Calculated properties

1. Hg3Se2Te (Cmc2_1), -3% uniaxial strain along [001]: Stillinger-Weber (force field) average volume per atom 30 Å^3/atom
2. barium copper oxide (BaCu2O2) (I4_1/amd): rigid-ion Morse (force field) (remark: doubtful: it relaxed to a cell whose proportions differ from the given one's by over 8%) average volume per atom 16 Å^3/atom; vs expt.: volume = 16.48 Å³/atom (diffraction)
3. SO2 (P42/mbc): r2SCAN+D3(BJ) average volume per atom 14 Å^3/atom; vs expt.: SO2 (Aea2): volume = 18.45 Å³/atom (143 K, diffraction)
4. C4H12I4N2 (P-1): r2SCAN+D3(BJ) average volume per atom 14 Å^3/atom; vs expt.: volume = 14.74 Å³/atom (295 K, diffraction)
5. strontium phosphide (SrP3) (C2/m), at 3 GPa: PET-OMat-S (machine-learned potential) average volume per atom 21 Å^3/atom
6. CdH12O9Te (R3), at 1.5 GPa: r2SCAN average volume per atom 9 Å^3/atom
7. stannite Cu2CdSnS4 (I-42m): MS0 average volume per atom 21 Å^3/atom
8. fcc rhodium metal: PBEsol average volume per atom 14 Å^3/atom; vs expt.: volume = 13.75 Å³/atom (diffraction)
9. Nb2MoO6 (P-31m): PBEsol average volume per atom 11 Å^3/atom
10. InAl6P6Sb (R3m): r2SCAN average volume per atom 22 Å^3/atom
11. wurtzite cadmium sulphide (P6_3mc), -0.5% uniaxial strain along [1-100]: r2SCAN average volume per atom 25 Å^3/atom; vs expt.: unstrained CdS (P63mc): volume = 25.12 Å³/atom (diffraction)
12. Nb2PtNi (P21/m): PET-OMat-S (machine-learned potential) average volume per atom 16 Å^3/atom
13. AsFe2O (Imma): PBEsol average volume per atom 14 Å^3/atom
14. C4H11NO2S (Pmn2_1): HSE06+D3 average volume per atom 9 Å^3/atom; vs expt.: volume = 8.89 Å³/atom (100 K, diffraction)
15. ruthenium germanide (Ru2Ge3) (R-3c): PBEsol average volume per atom 17 Å^3/atom; vs expt.: Ru2Ge3 (Pbcn): volume = 14.68 Å³/atom (diffraction)
16. cobalt copper arsenide (CoCuAs) (P4/nmm): PBEsol average volume per atom 13 Å^3/atom